{"formula": "wurtzite-derived Zn₃MoN₄", "xc": "an optimally tuned hybrid (PBE-based, with a spin-orbit correction)", "computed energy difference ΔEg between the smallest direct and fundamental band gaps using the optimally tuned (OT) hybrid [eV]": 0.28}
{"formula": "Ba3 Ge16 Rh4", "sg": "I4/mmm", "xc": "r2SCAN+rVV10", "shear modulus μ [GPa]": 26, "E-modulus [GPa]": 71}
{"formula": "Ag8 F28 Mn1 Sc3 Zn4", "sg": "Pm", "xc": "r²SCAN", "remark": "the magnetic order is undecided", "net magnetization [μB/atom]": 0.09}
{"formula": "spinel Mg₂GeO₄", "case": "Coᵢ center", "xc": "r2SCAN, against HSE06's band edges", "donor CTL below the CB minimum [eV]": 1.64, "acceptor level position above Ev [eV]": 4.80, "depth ΔE of the deepest defect level from the closer of Ec and Ev [eV]": 2.56}
{"formula": "Nb4 S8 Ti1", "sg": "P6₃/mmc", "xc": "r²SCAN", "heat of formation [eV per atom]": -1.43}
{"formula": "Hf5 Mo1 Si4(121) surface", "sg": "P4/m", "xc": "r²SCAN", "remark": "on (121), with the saddle 1.12 eV below the gas", "Ea(H₂O(g) dissociative adsorption, r2SCAN) [eV]": 0.00}
{"formula": "Li2 Ni1 O3", "sg": "C2/m", "xc": "r2SCAN+U", "heat of formation [eV per atom]": -1.60}
{"formula": "C5 Hf6 N1", "sg": "C2/m", "case": "isolated Yb solute atom", "xc": "r²SCAN", "ytterbium heat of solution [eV]": -0.43, "Yb solution enthalpy at saturation [eV]": 0.91, "change in supercell volume due to one Yb atom [Å³]": 3.6}
{"formula": "Bi2 Te3", "sg": "Pnma", "xc": "HSE06+D3", "computed band gap [eV]": 0.70, "experiment": "Bi2 Te3 (rhombohedral tetradymite, R-3m): band gap = 0.15 eV (spectroscopy)"}
{"formula": "Dy5 Se4 Sn1", "sg": "I4/m", "xc": "r2SCAN+rVV10", "mass per unit volume [g/cm^3]": 8.42, "energy above the convex hull of competing phases [meV/atom]": -1, "electronic DOS g(EF) [per eV per atom]": 0.36}
{"formula": "Hf1 Os2 Zr1(111) surface", "sg": "Fm3̄m", "xc": "r²SCAN", "surface energy σ [J/m^2]": 3.00}
{"formula": "Fe1 Nb4 P1(211) surface", "sg": "P4/mcc", "xc": "r²SCAN", "work function φ [eV]": 4.12}